Computed values

Formula & Space group & Case & Method & Remark & Result & observed \\
\hline
NaLi2LaP2 & P-3m1 & - & DFT-r2SCAN & - & unit-cell parameter a 4.326 Å; lattice parameter c 7.109 Å & - \\
L12 TaCo₃ & - & tin incorporated on the tantalum sublattice (SnTa), 1 out of 8 & DFT-r2SCAN & - & unit-cell parameter a 3.608 Å; average distance from the impurity site to the 12 nearest atoms 2.580 Å; lattice volume change on a per-atom basis 0.592 % & - \\
La₃Pt₈Ni & R3̄m, #166 & - & DFT-r2SCAN & - & unit-cell parameter a 5.461 Å; lattice parameter c 26.31 Å & - \\
In₄Ta₄CO₁₅ & P1, #1 & - & DFT-r2SCAN & - & unit-cell parameter a 7.021 Å; unit cell dimension b 7.256 Å; lattice parameter c 7.558 Å & - \\
RbTlI₂ & R3̄m, #166 & - & DFT-r2SCAN & - & unit-cell parameter a 5.110 Å; lattice parameter c 25.07 Å; density 4.776 g/cc; mean nearest-neighbour (NN) spacing 3.588 Å; closest atom–atom distance 3.560 Å & - \\
BaSr2Hf3O9 & P4/mmm & - & DFT-r2SCAN & - & unit-cell parameter a 4.138 Å; lattice parameter c 12.41 Å & - \\
BaCaMn₂O₅ & P4/mmm, #123 & sodium incorporated on the calcium sublattice (NaCa), 1 out of 4 & DFT-r2SCAN & not the ground state & unit-cell parameter a 3.854 Å; lattice parameter c 7.516 Å; average distance from the impurity site to the 8 nearest atoms 2.510 Å; lattice volume change on a per-atom basis -1.110 % & - \\
AgAuGa₂Se₄ & I4̄, #82 & - & DFT-PBEsol & - & unit-cell parameter a 5.882 Å; lattice parameter c 11.20 Å & - \\
SnZnO₂ & Pm, #6 & - & DFT-r2SCAN & - & unit-cell parameter a 4.722 Å; unit cell dimension b 3.309 Å; lattice parameter c 7.641 Å & - \\
Hf₃WAl₈ & R3m, #160 & lead incorporated on the aluminum sublattice (PbAl) (site 2 of 4), 1 out of 32 & DFT-r2SCAN & - & unit-cell parameter a 5.190 Å; lattice parameter c 25.65 Å; average distance from the impurity site to the 6 nearest atoms 2.734 Å; lattice volume change on a per-atom basis 1.364 % & - \\
CsCl-type IrAl & - & gold incorporated on the aluminum sublattice (AuAl), 1 out of 16 & DFT-r2SCAN & - & unit-cell parameter a 3.007 Å; average distance from the impurity site to the 8 nearest atoms 2.694 Å; lattice volume change on a per-atom basis 1.364 % & - \\
RuPdGa2 & Fm-3m & - & DFT-r2SCAN & - & unit-cell parameter a 6.055 Å & - \\
Rb₃IrO₄ & I4/mmm, #139 & chlorine incorporated on the oxygen sublattice (ClO), with 25% chlorine & DFT-r2SCAN & - & unit-cell parameter a 7.229 Å; mean distance between the dopant and the closest atom 3.089 Å; lattice volume change on a per-atom basis 34.64 % & - \\
VRuCoGa & F-43m & Ti substituting for V, 1 in 8 & DFT-PBEsol & - & unit-cell parameter a 5.840 Å; average distance from the impurity site to the 8 nearest atoms 2.553 Å; lattice volume change on a per-atom basis 0.438 % & - \\
hexagonal perovskite barium nickelate & - & bromine incorporated on the oxygen sublattice (BrO), with 2.78% bromine & DFT-HSE06 & - & unit-cell parameter a 5.699 Å; lattice parameter c 4.818 Å; average distance from the impurity site to the 2 nearest atoms 2.423 Å; lattice volume change on a per-atom basis 2.643 % & - \\
Mn₂Pd₃Cu & P4/mmm, #123 & - & DFT-r2SCAN & not the ground state & unit-cell parameter a 3.114 Å; lattice parameter c 8.919 Å; density 9.457 g/cc; mean nearest-neighbour (NN) spacing 2.645 Å; average nearest-neighbor distance around Pd (CN = 14) 2.833 Å & - \\
GeAs₂Te₄ & R3̄m, #166 & - & r2SCAN+rVV10 & - & unit-cell parameter a 4.088 Å; lattice parameter c 40.43 Å & a = 4.083, c = 40.38 Å (trigonal) \\
BaMgSnAs2 & Cc & Ca substituting for Ba, 1 in 6 & DFT-PBEsol & - & unit-cell parameter a 4.546 Å; unit cell dimension b 16.73 Å; lattice parameter c 7.056 Å; average distance from the impurity site to the 11 nearest atoms 3.459 Å; lattice volume change on a per-atom basis -1.971 % & - \\
NbRh & - & (001) film, about 11 Å thick & DFT-PBEsol & - & unit-cell parameter a 2.821 Å; unit cell dimension b 4.832 Å; mean nearest-neighbour (NN) spacing 2.648 Å; out-of-plane distance between the outermost atoms 9.111 Å & - \\
FePt2Ni & P4/mmm & Ge substituting for Ni, 1 in 8 & DFT-r2SCAN & - & unit-cell parameter a 3.879 Å; lattice parameter c 3.630 Å; average distance from the impurity site to the 12 nearest atoms 2.720 Å; lattice volume change on a per-atom basis 0.898 % & - \\
Cd4HgSeTe4 & Cm & - & DFT-PBEsol & - & unit-cell parameter a 7.832 Å; unit cell dimension b 4.540 Å; lattice parameter c 18.61 Å; density 6.280 g/cc; mean nearest-neighbour (NN) spacing 2.751 Å; average nearest-neighbor distance around Cd (CN = 4) 2.766 Å & - \\
SiCl2 & Pnma & Bi substituting for Si, 1 in 8 & r2SCAN+D3(BJ) & - & unit-cell parameter a 6.611 Å; unit cell dimension b 3.856 Å; lattice parameter c 13.56 Å; average distance from the impurity site to the 2 nearest atoms 2.614 Å; lattice volume change on a per-atom basis 4.633 % & - \\
La₆As₂SbBi₃ & P1̄, #2 & - & DFT-r2SCAN & - & unit-cell parameter a 4.579 Å; unit cell dimension b 9.202 Å; lattice parameter c 10.27 Å & - \\
Mo₂PtC & P3̄m1, #164 & boron incorporated on the carbon sublattice (BC), 1 out of 9 & DFT-r2SCAN & - & unit-cell parameter a 2.918 Å; lattice parameter c 7.051 Å; average distance from the impurity site to the 6 nearest atoms 2.130 Å; lattice volume change on a per-atom basis 0.374 % & - \\
A15 Mo3Al & Pm-3n & Sn substituting for Al, 1 in 8 & DFT-r2SCAN & - & unit-cell parameter a 4.966 Å; average distance from the impurity site to the 12 nearest atoms 2.825 Å; lattice volume change on a per-atom basis 1.245 % & - \\
corundum-type indium oxide & R3̄c, #167 & lithium incorporated on the indium sublattice (LiIn), 1 out of 12 & DFT-r2SCAN & - & unit-cell parameter a 5.487 Å; lattice parameter c 14.60 Å; average distance from the impurity site to the 6 nearest atoms 2.221 Å; lattice volume change on a per-atom basis -0.540 % & - \\
Sc2AsO & R-3m & Si substituting for As, 1 in 7 & DFT-r2SCAN & - & unit-cell parameter a 3.510 Å; lattice parameter c 17.34 Å; average distance from the impurity site to the 6 nearest atoms 2.585 Å; lattice volume change on a per-atom basis 0.038 % & - \\
Ag₅Sn & Cmmm, #65 & - & DFT-r2SCAN & - & unit-cell parameter a 4.265 Å; unit cell dimension b 12.19 Å; lattice parameter c 4.227 Å; density 9.947 g/cc; mean nearest-neighbour (NN) spacing 2.908 Å; closest atom–atom distance 2.884 Å & - \\
CdHgZnSe3 & P3m1 & Ga substituting for Zn (site 1 of 2), 1 in 6 & DFT-r2SCAN & - & unit-cell parameter a 4.261 Å; lattice parameter c 20.88 Å; average distance from the impurity site to the 4 nearest atoms 2.588 Å; lattice volume change on a per-atom basis 1.121 % & - \\
γ-zirconium monohydride & P4₂/mmc, #131 & - & DFT-r2SCAN & - & unit-cell parameter a 3.253 Å; lattice parameter c 4.960 Å & a = 3.243, c = 4.948 Å (diffraction) \\
YFeC & P42/mmc & Sr substituting for Y, 1 in 8 & DFT-r2SCAN & - & unit-cell parameter a 3.700 Å; lattice parameter c 7.090 Å; average distance from the impurity site to the 4 nearest atoms 2.656 Å; lattice volume change on a per-atom basis 2.907 % & - \\
Ti₂VAu & P4/mmm, #123 & nickel incorporated on the gold sublattice (Ni_Au), 1 out of 8 & DFT-r2SCAN & - & unit-cell parameter a 3.150 Å; lattice parameter c 6.290 Å; average distance from the impurity site to the 14 nearest atoms 2.904 Å; lattice volume change on a per-atom basis -1.268 % & - \\